Computed values

SevenNet-0 (machine-learned potential) gives an isolated sheet of In5GaTeSe5 a ΔE_mix vs. isostructural 2D In5GaSe6 and 2D In5GaTe6 of 2.226 meV per atom. PBE+D3(BJ) gives the (100) surface of Cd2HgSSe2 (#44) (8.5 Å thin film) an electron affinity (EA) of 4.51 eV. PBE predicts that a neutral Co vacancy in Co2SiO4 (Fd-3m) (28-atom cell) has a density of states N(E) averaged over approximately EF ± 0.4 eV of 0.633 states/eV per atom, a spin polarization near the Fermi level of -87.34 %, a total magnetic moment per cell of 23 μB and a maximum local spin moment of 2.776 μB. PBE predicts that the (11-20) surface of ordered In0.5Ga0.5P0.5Sb0.5 (#156) (8.4 Å thin film) has a valence band maximum below the vacuum level of 4.96 eV. PBE0@PBE predicts that GaAlO3 (gallium aluminum oxide) (#161) has a calculated E_gap of 6.05 eV. As measured, GaAlO3 (alloy, R-3c) has a band gap of 6.45 eV (film, XPS energy-loss onset). PBEsol gives w-BN a calculated E_gap of 4.96 eV. When BN (hexagonal, P63/mmc) is measured, the band gap is 5.9 eV (direct). LDA predicts that the (010) surface of Al4PAs2Sb (Cm) (8.1 Å film) (remark: doubtful: it includes the strain energy of another functional's geometry) has a specific surface energy of 0.81 J/m2. RPBE+D3 predicts that a neutral S-on-Cu antisite in Li5CuO2S (#123) (supercell size: 36 atoms, reference: pure elements) (remark: doubtful: it includes the strain energy of another functional's geometry) has an E_form of 1.37 eV. LAK gives A15 Mo3Si (#223) a density of states N(E) averaged over approximately EF ± 0.4 eV of 0.462 states/eV per atom. PBEsol predicts that Sn replacing P in ordered In0.5Al0.5P0.5Sb0.5 (#160) (1 out of 7) has a density of states N(E) averaged over approximately EF ± 0.4 eV of 0.128 states/eV per atom. LDA gives Sn2SiGe3 (P3m1) a density of states N(E) averaged over approximately EF ± 0.4 eV of 0.094 states/eV per atom. PBE predicts that neutral H in an interstitial position in TiW2B6 (titanium tungsten boride) (#166) (supercell size: 36 atoms, reference: pure elements) has an E_form of 2.35 eV.